Tl3AsS4 fangite: calculated and measured properties

Density: measured: 6.2 g/cm³; 6.18 g/cm³ (fangite) | calculated: r²SCAN+rVV10 6.23 g/cm³
Band gap: measured: 1.8 eV | calculated: HSEsol 2.22 eV; DFT-PBEsol 1.21 eV; DFT-PBE 1.70 eV; PBE0 3.34 eV; HSE06+D3 2.10 eV; r²SCAN, corrected for spin-orbit coupling 1.83 eV; DFT-HSE06 2.18 eV; DFT-r2SCAN 1.91 eV; DFT (LDA) 0.93 eV; r²SCAN+D4 1.82 eV; LC-ωPBE, on the r²SCAN+rVV10 structure 6.62 eV; HISS, on the r²SCAN+rVV10 structure 2.44 eV; rev-vdW-DF2 1.34 eV; r²SCAN-L 1.80 eV
Volume: measured: 27.39 Å³/atom (diffraction) | calculated: DFT-PBE 30.3 Å³/atom; MS2 27.9 Å³/atom; DFT (LDA) 24.98 Å³/atom; LAK 30.71 Å³/atom; DFT-PBEsol 26.59 Å³/atom; rev-vdW-DF2 27.74 Å³/atom; rVV10 28.29 Å³/atom; OFR2 27.14 Å³/atom; r²SCAN+D4 28.01 Å³/atom; BEEF-vdW 31.78 Å³/atom; revTPSS 27.71 Å³/atom; vdW-DF3-opt2 27.36 Å³/atom; DFT-HSE06 29.87 Å³/atom; PBE0 29.74 Å³/atom